DFT results

CsCl-type IrYb by N12 => cell volume per atom 17.8 Å3/atom; vs expt.: volume 18.73 Å³/atom (diffraction)
NbW2Ta [Immm] by SCAN+rVV10 => cell volume per atom 16.4 Å3/atom
HfTi2CrC4 [C2/m] by DFT-PBEsol => cell volume per atom 10.1 Å3/atom
Pd3Si4 [No. 12] by DFT-PBEsol => cell volume per atom 15.5 Å3/atom
GaInNa2Se4 [No. 82] by DFT-PBEsol => cell volume per atom 28.0 Å3/atom
Sc2SnN [R-3m] by SevenNet-l3i5 (machine-learned potential) => cell volume per atom 17.4 Å3/atom
Al4InAsSbP3 [No. 8] by DFT-PBEsol => cell volume per atom 23.4 Å3/atom
Mn5WTi4 [No. 123] by MACE-MPA-0 (machine-learned potential) => cell volume per atom 13.3 Å3/atom
CsGeTaS5 [No. 2] by DFT-r2SCAN => cell volume per atom 27.6 Å3/atom
GaInS2Se [No. 8] by DFT-HSE06 => cell volume per atom 25.6 Å3/atom
PdNbSi [No. 62] by PET-OMat-S (machine-learned potential) => cell volume per atom 15.3 Å3/atom
NiPdF6 [No. 148] by SevenNet-l3i5 (machine-learned potential) => cell volume per atom 12.7 Å3/atom
L12 titanium trialuminide by PET-OMat-S (machine-learned potential) => cell volume per atom 15.8 Å3/atom
NiCu2Ti5 [No. 139] by DFT-r2SCAN => cell volume per atom 14.5 Å3/atom
Pt4WMoSi6 [No. 6] by MACE-MPA-0 (machine-learned potential) => cell volume per atom 14.8 Å3/atom
MnCo4AgTe7Se [No. 160] by DFT-r2SCAN => cell volume per atom 22.9 Å3/atom
Ti2Ru3BiSb [Cm] by DFT-HSE06 => cell volume per atom 17.0 Å3/atom
Pt2W5Cr [No. 115] by DFT-PBEsol => cell volume per atom 15.0 Å3/atom
YSrF5 [No. 12] by DFT-HSE06 => cell volume per atom 19.9 Å3/atom
SnCu3 [No. 194] by DFT-r2SCAN => cell volume per atom 14.1 Å3/atom; vs expt.: SnCu3 (Cmcm): volume 14.29 Å³/atom (293 K, diffraction)
Rb5Cl4I [No. 139] by DFT-r2SCAN => cell volume per atom 39.5 Å3/atom
La2ZnTiO6 [P21/c] by r2SCAN+rVV10 => cell volume per atom 12.2 Å3/atom; vs expt.: volume 12.33 Å³/atom (diffraction)
CuGe [No. 194] by DFT-r2SCAN => cell volume per atom 15.3 Å3/atom
InCu4Pd7 [No. 2] by DFT-PBEsol => cell volume per atom 14.0 Å3/atom
Ag3PdLa4 [No. 123] by DFT-PBEsol => cell volume per atom 25.7 Å3/atom
CdMg2Se2Te [No. 36] by PET-OMAD-S (machine-learned potential) => cell volume per atom 28.8 Å3/atom
CdMg3AsSe2I [No. 1] by DFT-HSE06 => cell volume per atom 29.3 Å3/atom
MoW2S4Te2 [No. 8] by HSE06+D3 => cell volume per atom 20.1 Å3/atom
Al2Cu2Co [No. 107] by DFT-PBEsol => cell volume per atom 12.1 Å3/atom
Cr5Mn3W4Ge2Si2 [No. 42] by DFT-r2SCAN => cell volume per atom 13.3 Å3/atom
NiSe [P-3m1] by DFT (LDA) => cell volume per atom 17.4 Å3/atom; vs expt.: NiSe (P63/mmc): volume 15.51 Å³/atom (diffraction)
CaSr2Ba3O6 [No. 5] by MACE-MPA-0 (machine-learned potential) => cell volume per atom 19.2 Å3/atom